PbTaCSn (P3m1, #156) was studied in PET-OMat-S (machine-learned potential), where its volume equals 21.6 Å³/atom.
Within CHGNet 0.3.0 (machine-learned potential), ordered Ba0.5Sr0.5TiO3 (P4/mmm, #123) (uniaxial [110] strain of -1.6%) is found to have a volume of 12.6 Å³/atom.
rock-salt potassium bromide was studied in PBE, where its volume equals 37.7 Å³/atom. Experimentally, it has a volume of 35.94 Å³/atom (diffraction).
Within PBE+D3(BJ), Sb2Te3 (antimony telluride) (R-3m, #166) (ε_biax = -3% in the (0001) plane) is found to have a volume of 30.5 Å³/atom. As measured, unstrained Sb2Te3 (R-3m) has a volume of 31.24 Å³/atom (diffraction).
Within PBE, zirconium titanium molybdenum silicide (Zr2TiMoSi8) (P2, #3) (uniaxial [100] strain of +1%) is found to have a volume of 15.3 Å³/atom.
Within rev-vdW-DF2, Re2S4Cl5 (P1, #1) is found to have a volume of 25.6 Å³/atom.
Cd4SeS3 (Pm-3m) was studied in PET-OMat-S (machine-learned potential), where its volume equals 21.6 Å³/atom.
Within EAM (force field), FePt2Ni9 intermetallic (P4/mmm, #123) (uniaxial [001] strain of -2%) is found to have a volume of 11.2 Å³/atom.
Within MACE-MPA-0 (machine-learned potential), CaSO4 (calcium sulfate) (F-43m, #216) is found to have a volume of 25.7 Å³/atom. In the lab, CaSO4 (Cmcm) shows a volume of 12.73 Å³/atom (diffraction).
scandium titanium bismuth oxide (Sc2TiBiO6) (R3, #146) was studied in SevenNet-0 (machine-learned potential), where its volume equals 12.8 Å³/atom.
fcc lanthanum was studied in CHGNet 0.3.0 (machine-learned potential), where its volume equals 37.7 Å³/atom. When it is measured, the volume is 37.13 Å³/atom (diffraction).
L12 MnPt3 (Pm-3m, #221) was studied in r2SCAN, where its volume equals 15.0 Å³/atom. In the lab, MnPt3 (Pm-3m) shows a volume of 14.80 Å³/atom (diffraction).